RuNiSi (F-43m)
functional: r2SCAN
K<sub>0</sub>: 208 GPa

HfAg<sub>3</sub> (Pm-3m, #221)
functional: LDA
K<sub>0</sub>: 137 GPa

CoCu (C2/m, #12)
functional: EAM (force field)
K<sub>0</sub>: 140 GPa

Ag<sub>2</sub>ZnSnTe<sub>4</sub> (Aem2, #39)
functional: SevenNet-0 (machine-learned potential)
K<sub>0</sub>: 34 GPa

stishovite (silicon dioxide)
functional: PBE
K<sub>0</sub>: 270 GPa
experimental value: bulk modulus 313 GPa (stishovite, isothermal, fitted with K' = 1.7)

rock-salt chromium mononitride (Fm-3m, #225)
functional: PBE
remark: not the ground state
K<sub>0</sub>: 200 GPa
experimental value: bulk modulus 257 GPa (powder, 300 K, synchrotron X-ray diffraction in a large-volume press)

IrCu (P-6m2, #187)
functional: PBE
K<sub>0</sub>: 233 GPa

TaMoGe2Si2 (Amm2, #38)
functional: MACE-MPA-0 (machine-learned potential)
K<sub>0</sub>: 182 GPa

In<sub>2</sub>AlN<sub>2</sub>As (Pm, #6)
functional: PET-OMat-S (machine-learned potential)
K<sub>0</sub>: 85 GPa

TiSi3C4 (P3m1)
functional: PET-OMat-S (machine-learned potential)
K<sub>0</sub>: 189 GPa

B1 cadmium(II) oxide
functional: vdW-DF-cx
K<sub>0</sub>: 144 GPa
experimental value: bulk modulus 147 GPa (powder, high-pressure X-ray diffraction)

CoPtCu2 (P4mm)
functional: EAM (force field)
K<sub>0</sub>: 150 GPa

ordered HgSe<sub>0.5</sub>Te<sub>0.5</sub> (P-4m2, #115), constrained to the Cd<sub>2</sub>SeTe lattice
functional: PBEsol
K<sub>0</sub>: 51 GPa

Ga<sub>6</sub>AlN<sub>7</sub> (C2/m, #12)
functional: SevenNet-l3i5 (machine-learned potential)
K<sub>0</sub>: 217 GPa

rock-salt lithium bromide (Fm-3m, #225)
functional: PET-OMAD-S+D3(BJ) (machine-learned potential)
K<sub>0</sub>: 31 GPa
experimental value: bulk modulus 24.7 GPa

Li<sub>2</sub>SeO<sub>3</sub> (Cc, #9)
functional: MACE-MPA-0 (machine-learned potential)
K<sub>0</sub>: 51 GPa